monoclinic La$_{2}$SO$_{6}$ (space group C2/c), (010) in-plane biaxial strain of -0.8%; CHGNet 0.3.0 (machine-learned potential); average volume per atom: 13.8 Å^3/atom
monoclinic FeCo (space group C2/c); TPSS (remark: doubtful: it includes the strain energy of another functional's geometry); total energy with respect to the P21/m-ordered phase: -30.48 meV/atom
rhombohedral SnCdO$_{3}$ (space group R32), lattice parameters set to ZnSnO$_{3}$ values; vdW-DF-cx; theoretical minimum vertical band gap: 1.068 eV [experimental value: unstrained SnCdO3 (Pnma): optical gap 3.0 eV (at an unstated temperature)]
CsLaCl4 (space group R-3m); GGA-PBE; average volume per atom: 34.6 Å^3/atom
AgTlI2 (space group I4/mcm); HSE06@PBE; theoretical band gap E$_{g}$: 1.83 eV
In2Al5Sb7 (space group I-4m2); PBE+D3; hole effective mass (harmonic mean over directions): 0.137 m₀
Ta2Si3C5 (space group I-4m2), +0.8% biaxial strain in the (001) plane; GGA-PBEsol; average volume per atom: 12.0 Å^3/atom
orthorhombic SiGe (space group Pnma), under uniaxial strain of +1% in the [010] direction; GGA-PBE; largest Si–ligand distance in the first coordination shell: 2.443 Å; mean ε$_{trans}$: -0.173 %
Ca4IBr7 (space group Cm); r²SCAN; electron effective mass: 0.77 m₀
cubic TiCu$_{2}$Au (space group F$\bar{4}$3m); GGA-PBEsol; E$_{form}$: -0.18 eV atom⁻¹
orthorhombic Al$_{4}$GaP$_{3}$As$_{2}$ (space group Imm2), (001) in-plane biaxial strain of +1%; PBE0@PBE; theoretical band gap E$_{g}$: 2.74 eV
Cr2RbK3O8 (space group P-3m1); GGA-PBE (remark: doubtful); softest optical mode frequency at q = 0 (negative if unstable): -60.77 cm-1
monoclinic Sn$_{2}$Cu$_{2}$Ag$_{3}$Pd (space group Pm), (100) in-plane biaxial strain of +0.5%; GGA-PBEsol; average volume per atom: 16.4 Å^3/atom
tetragonal Al$_{3}$IrW (space group I4mm); GGA-PBEsol; density of electronic states g(E) within roughly 0.2 eV on either side of the Fermi level: 0.703 states/eV per atom
orthorhombic SiSn (space group Imm2), (001) in-plane biaxial strain of +1.2%; GFN1-xTB (tight binding); strain energy: 1.880 meV/atom; average in-plane normal stress (+ tensile, − compressive): 0.923 GPa
trigonal BiSbS$_{2}$ (space group P3m1), (0001) in-plane biaxial strain of +3.6%; PBE+D3(BJ); unit-cell edge length a: 4.196 Å; lattice constant c: 20.71 Å; mass density: 6.228 g/cm³; average nearest-neighbor distance ⟨d$_{NN}$⟩: 2.815 Å; minimum distance from S to its nearest neighbors: 2.747 Å; largest S–ligand distance in the first coordination shell: 3.015 Å
Sr2ScNbO6 (space group P4/mmm); GGA-PBE; average volume per atom: 13.6 Å^3/atom
Zn2AsBr (space group P3m1, trigonal); DFT-LDA (remark: doubtful: it includes the strain energy of another functional's geometry); E$_{form}$: -0.26 eV atom⁻¹
monoclinic Ti$_{7}$ZrN$_{8}$ (space group P2/m), under uniaxial strain of +2.4% in the [001] direction; GFN1-xTB (tight binding); average volume per atom: 9.3 Å^3/atom
L10 PtNi; GGA-PBEsol; net spin moment: 0.53 μB per atom [experimental value: PtNi (disordered, Fm-3m): saturation moment per atom 0.25 μB (disordered, vibrating sample magnetometer)]
rhombohedral CuAg$_{3}$I$_{4}$ (space group R$\bar{3}$m); GGA-PBE; E$_{form}$: -0.20 eV atom⁻¹
monoclinic GaIn$_{3}$P$_{4}$ (space group Cm), lattice parameters set to In$_{3}$GaAs$_{4}$ values; GGA-PBE; average nearest-neighbor distance ⟨d$_{NN}$⟩: 2.582 Å; average P-site bond length (4 nearest neighbors): 2.634 Å
alpha-Ti, under uniaxial strain of +1.5% in the [1$\bar{1}$00] direction; GFN1-xTB (tight binding); softest optical mode frequency at q = 0 (negative if unstable): 152.1 cm-1
GaSn4 (space group Ccce); LAK (remark: doubtful: it includes the strain energy of another functional's geometry); E$_{form}$: 0.37 eV atom⁻¹
LiHfZr2 (space group Pmm2), at 6 GPa; PET-OMat-S (machine-learned potential); average volume per atom: 20.0 Å^3/atom
trigonal Zn$_{3}$MgS$_{2}$Se$_{2}$ (space group P3m1); GGA-PBEsol (remark: doubtful: it includes the strain energy of another functional's geometry); E$_{form}$: -0.84 eV atom⁻¹
TaW3Se6Te2 (space group Pm); PBE+D3(BJ); average volume per atom: 21.3 Å^3/atom
monoclinic Co$_{2}$GeWO$_{7}$ (space group Cm), lattice parameters set to Co$_{2}$SnWO$_{7}$ values; GGA-PBE; net spin moment: 0.55 μB per atom
monoclinic Hg$_{4}$Se$_{3}$Te (space group Cm), lattice parameters set to Cd$_{4}$Se$_{3}$Te values; DFT-LDA; average nearest-neighbor distance ⟨d$_{NN}$⟩: 2.621 Å; average Hg-site bond length (4 nearest neighbors): 2.658 Å
triclinic Sn$_{4}$Ge$_{4}$Te$_{9}$S$_{3}$ (space group P1), under uniaxial strain of -4.5% in the [100] direction; GLLB-SC (remark: doubtful: the k-points may have missed a band edge, or a crossing of bands); theoretical band gap E$_{g}$: 0.50 eV
BVSi2 (space group R3m), at 8 GPa; rev-vdW-DF2; density of electronic states g(E) within roughly 0.2 eV on either side of the Fermi level: 0.438 states/eV per atom; ⟨v$_{F}$⟩: 4.713 10⁵ m/s
hexagonal WSeTe (space group P$\bar{6}$m2); GW (G0W0 from LDA) (remark: doubtful); theoretical minimum vertical band gap: 1.011 eV